Simulation summary

HISS run on PtTi (Cmcm) finished: density of states within about 0.2 eV of the Fermi energy = 0.224 states/eV per atom, average Fermi velocity = 2.098 10⁵ m/s
LDA run on aluminum monoselenide (AlSe) (P6_3/mmc) finished: heat of formation = -0.5 eV per atom
r2SCAN run on Cs2AuCdI (P4/nmm), at 6 GPa (remark: doubtful) finished: density of states within about 0.2 eV of the Fermi energy = 0.130 states/eV per atom
HSE06 run on GaZnMgAgS4 (I-4) finished: heat of formation = -0.9 eV per atom
HSE06 run on VHf2C (P6_3/mmc) finished: magnetization M = 0.5 μB/atom
MGGAC run on Ga4P2AsSb (P-4m2) finished: electron band mass = 0.23 m0
Stillinger-Weber (force field) run on Cd3Hg2Zn3S8 (P3m1), at 1.5 GPa finished: lowest Γ-point phonon frequency excluding acoustic modes (imaginary reported as negative) = 28.08 cm^-1
vdW-DF-cx run on Ta2YLuO8 (P2) finished: average volume per atom = 12 Å^3/atom
WC run on ZnAgAu2 (P4/mmm) finished: density of states within about 0.2 eV of the Fermi energy = 0.280 states/eV per atom, average Fermi velocity = 10.71 10⁵ m/s
PBEsol run on Zn4Ag (C2/m) (remark: without LO-TO splitting) finished: highest phonon wavenumber at q = 0 (without LO–TO splitting) = 184 cm^-1
mBEEF run on PdTiB (P-3m1) finished: density of states within about 0.2 eV of the Fermi energy = 0.377 states/eV per atom
PBEsol run on TaZrSi (P4/nmm) finished: lowest Γ-point phonon frequency excluding acoustic modes (imaginary reported as negative) = 132.2 cm^-1, 300 K lattice-scattering resistivity in the basal plane = 12.23 uOhm cm, ρ_ph(300 K) along c = 35.64 uOhm cm, λ_ep = 0.234, electronic mean free path ℓ at 300 K = 11.04 nm
HSE06 run on FeMn3B2 (Fmm2), +2% biaxial strain in the (001) plane finished: density of states within about 0.2 eV of the Fermi energy = 0.467 states/eV per atom, total energy per atom referenced to zero strain = 13.23 meV per atom, average in-plane stress (tensile positive) = 12.51 GPa
PBEsol run on Pt2Nb3V3 (R32) finished: bulk modulus B = 227 GPa
PET-OMat-S (machine-learned potential) run on FeCaO2 (C2/m) finished: average volume per atom = 13 Å^3/atom; vs measured: FeCaO2 (P4/mmm): volume 12.69 Å³/atom (diffraction)
r2SCAN+D4 run on B2Se2ClF (Amm2) finished: hole effective mass (harmonic mean over directions) = 0.808 m0, mixing energy relative to BSeF and BSeCl in the Amm2 structure = -1.967 meV per atom
r2SCAN-L run on Cu3RuY4 (P4/mmm) finished: average volume per atom = 21 Å^3/atom
SevenNet-l3i5 (machine-learned potential) run on Al3PAs2 (P3m1) finished: G_Hill = 33.32 GPa, Hill-averaged Young's modulus = 86.49 GPa, single-crystal elastic constant C11 = 121.0 GPa, single-crystal elastic constant C12 = 53.89 GPa, single-crystal elastic constant C13 = 39.91 GPa, single-crystal elastic constant C33 = 132.8 GPa
HSE06 run on InTiHf2C (P4/mmm) (remark: without LO-TO splitting) finished: highest phonon wavenumber at q = 0 (without LO–TO splitting) = 617 cm^-1
r2SCAN run on SbAsN2O2 (P1) finished: crystallographic density D_x = 4.095 g/cc, mean nearest-neighbour (NN) spacing = 1.771 Å, avg. distance from Sb to its 4 NNs = 1.936 Å, avg. distance from As to its 4 NNs = 1.744 Å
r2SCAN+rVV10 run on SnCaI4 (C2/m) finished: hole effective mass (harmonic mean over directions) = 0.644 m0
SevenNet-l3i5 (machine-learned potential) run on VPd3Au2 (Cmmm) (remark: not the ground state; without LO-TO splitting) finished: highest phonon wavenumber at q = 0 (without LO–TO splitting) = 187 cm^-1
PET-MAD-S 1.6+D3(BJ) (machine-learned potential) run on In5PAs3Sb (Imm2) finished: bulk modulus B = 56 GPa
HISS run on ZnPdPt (I4mm) finished: average volume per atom = 14 Å^3/atom